We ran PET-OMat-S (machine-learned potential) on BeCdGe2As4 [I-4] and found that its V/N is 23.2 Å^3/atom.
We ran r²SCAN on δ′-niobium(III) nitride (under 2.5 GPa) and found that its C13 is 171.9 GPa, its C33 is 684.6 GPa, its C44 is 217.0 GPa, its polycrystalline Poisson's ratio ν (Hill average) is 0.238, its longitudinal wave velocity of the polycrystalline aggregate is 8.709 km/s and its isotropic aggregate V_S is 5.103 km/s. Experimentally, NbN (hexagonal epsilon-NbN, P63/mmc) at ambient pressure has a Poisson's ratio of 0.272 (ceramic, 300 K, ultrasonic interferometry), a longitudinal speed of sound of 8.77 km/s (ceramic, 300 K, ultrasonic interferometry) and a transverse speed of sound of 4.91 km/s (ceramic, 300 K, ultrasonic interferometry).
We ran G0W0+BSE on K2NbAsO6 [Fm-3m] and found that its n_BSE(589 nm) is 2.220.
When CuInPd4 [P3m1] (using the Ag4CuIn cell parameters) is calculated with HSEsol, the calculated band gap E_g is 0.00 eV.
We ran AM05+U on Gd3ScO [Pm-3m] (at 4.5 GPa) (remark: not the ground state) and found that its mean density of states in a window of roughly ±0.2 eV centred on E_F is 0.860 states/eV per atom, its electron spin polarization in an energy window around E_F is -16.60 % and its maximum site-projected spin moment is 6.997 μB.
When BiMg2SbSr [Cmcm] is calculated with optB88-vdW, the enthalpy of formation is -0.69 eV atom⁻¹.
When AgCd2GaS4 [I-42m] is calculated with PBEsol, the Θ_D (elastic) is 237.2 K.
We ran LDA on H2La2SeTe [P-6m2] and found that its hole eff. mass (directional harmonic avg.) is 0.399 mₑ.